First-principles data

HSE run on ordered Cs0.5Rb0.5CaAs in P4mm finished: calculated electronic band gap = 2.0 eV
MS-B86bl run on Cs2SrMgBi2 intermetallic in P-4m2 finished: mean atomic volume = 47 Å^3/atom
r²SCAN run on Y2GeO5 in Cmc21, -1% isotropic strain within the (001) plane finished: a-axis lattice constant = 14.71 Å, cell parameter along the b axis = 5.416 Å, unit-cell parameter c = 5.294 Å, density = 5.204 g/cm^3, avg. NN distance r_NN = 1.961 Å, minimum first-shell distance around Y = 2.182 Å; vs experimental value: unstrained Y2GeO5 (phase not stated): density 4.83 g/cm³
HSE run on NiGe in P4/nmm, -1.5% biaxial strain in the (110) plane (remark: without LO-TO splitting) finished: ω_max(Γ) = 304 cm⁻¹
GGA-PBEsol run on Ti3Cu intermetallic in Pm-3n finished: compression modulus = 133 GPa
PET-MAD-S 1.6 (machine-learned potential) run on Cs2Cd2SnTe4 in C2/m finished: compression modulus = 19 GPa
LDA run on Ag2CdGeS4 in I-42m, +2% uniaxial strain along [100] finished: calculated electronic band gap = 0.3 eV; vs experimental value: unstrained Ag2CdGeS4 (Pna21): band gap 2.32 eV (UV/vis/NIR diffuse reflectance)
GGA-PBEsol run on Zr4N2SbS in P-6m2 finished: Voigt–Reuss–Hill shear modulus = 85.44 GPa, E_Hill = 219.9 GPa, C11 = 250.0 GPa, C12 = 116.7 GPa, C13 = 135.4 GPa, C33 = 279.0 GPa
SCAN+rVV10 run on Zr4CN3 in R-3m, +3% shear deformation between [0001] and [1-100] finished: calculated electronic band gap = 0.0 eV
SevenNet-l3i5 (machine-learned potential) run on ordered Si0.5Ge0.5Se2O6 in P-1 finished: mean atomic volume = 14 Å^3/atom
PET-OMAD-S (machine-learned potential) run on Sr2Pd2SbAs in C2/m finished: Voigt–Reuss–Hill shear modulus = 21.92 GPa, E_Hill = 58.92 GPa, highest zone-center phonon frequency of the computed cell = 232.7 cm⁻¹, enthalpy of mixing ΔH_mix from the P63/mmc end members SrPdSb and SrPdAs = 6.529 meV atom⁻¹, Poisson's ratio (Hill) = 0.344, longitudinal sound speed in the polycrystalline material = 3.760 km/s
GGA-PBEsol run on Cu3N in Pm-3m, +0.8% biaxial strain in the (110) plane (remark: without LO-TO splitting) finished: ω_max(Γ) = 680 cm⁻¹; vs experimental value: Cu3N (cubic anti-ReO3, Pm-3m): highest zone-centre phonon 629.1 cm⁻¹ (film, FTIR reflectivity and transmissivity)
HSE12s run on Sc8Zr2ZnHg in I4/mmm, -2% uniaxial strain along [110] finished: mean atomic volume = 23 Å^3/atom
r²SCAN run on Y3Zn2CdIn6 intermetallic in C2/m finished: average distance between Zn and its 12 nearest neighbours = 3.181 Å, average distance between Cd and its 12 nearest neighbours = 3.202 Å
GGA-PBEsol run on ZrWIr6 intermetallic in P-6m2 finished: compression modulus = 339 GPa
evGW0@PBEsol run on SbSCl in C2/m finished: calculated minimum direct band gap = 2.649 eV
WC run on Pt3CdAg in P2/m finished: density of electronic states g(E) within roughly 0.4 eV on either side of the Fermi level = 0.586 states/eV per atom
MACE-MPA-0 (machine-learned potential) run on tin carbide (SnC) in P42/mnm, uniaxial strain ε = +0.5% along [001] finished: mean atomic volume = 17 Å^3/atom
GGA-PBEsol run on potassium indium iodide (K3In2I5) in C2/m finished: lowest q = 0 optical phonon frequency ν_opt (minus sign if imaginary) = 31.30 cm⁻¹
PET-MAD-S 1.6 (machine-learned potential) run on ScPt2Zn3 intermetallic in P6/mmm finished: formation energy per atom = -0.7 eV/atom
r²SCAN run on CaOs2Al3 intermetallic in P4/mmm finished: density = 8.386 g/cm^3, avg. NN distance r_NN = 2.656 Å, a-axis lattice constant = 3.093 Å, unit-cell parameter c = 10.38 Å, average of the 8 shortest interatomic distances from the Os site = 2.599 Å
GGA-PBEsol run on ordered Cs0.5Rb0.5H2N in Pm, (001) plane strained biaxially by +3%, remaining dimensions unchanged (remark: without LO-TO splitting) finished: ω_max(Γ) = 3353 cm⁻¹
GGA-PBEsol run on RbGaH4 in F-43m, on the lattice of CsGaH4 finished: lowest q = 0 optical phonon frequency ν_opt (minus sign if imaginary) = -56.91 cm⁻¹, average high-frequency dielectric constant = 2.612, polarization-averaged long-wavelength refractive index = 1.616, Δn (n_e − n_o) = 0.000
GGA-PBEsol run on ordered ZrIn0.5Al0.5 in Cmmm (remark: without LO-TO splitting) finished: ω_max(Γ) = 263 cm⁻¹
GFN1-xTB (tight binding) run on In2Al2NP3 in Pmm2, ε = +3% along [010], all other strain components zero (remark: without LO-TO splitting) finished: ω_max(Γ) = 413 cm⁻¹
HSE run on copper aluminum chloride (CuAlCl4) in I-4 (remark: without LO-TO splitting) finished: ω_max(Γ) = 478 cm⁻¹
HISS run on NbPtAl2 in P4/mmm, -0.75% uniaxial strain along [001] finished: mean atomic volume = 15 Å^3/atom
DD-RSH-CAM run on zinc blende BeSe, +0.8% isotropic strain within the (110) plane finished: calculated minimum direct band gap = 5.646 eV; vs experimental value: unstrained BeSe (zincblende, F-43m): smallest direct gap 5.5 eV (direct gap at zone centre)
PET-OMat-S (machine-learned potential) run on Hf3Te2Se in R32 finished: lowest q = 0 optical phonon frequency ν_opt (minus sign if imaginary) = 89.39 cm⁻¹
r2SCAN50+SOC run on M-type LuTaO4, -2.4% isotropic strain within the (001) plane finished: calculated electronic band gap = 9.0 eV
GGA-PBEsol run on Hf4CuN2S in P-6m2 finished: compression modulus = 185 GPa
GGA-PBEsol run on tantalum rhodium germanide (TaRhGe) in F-43m finished: static dielectric constant = 27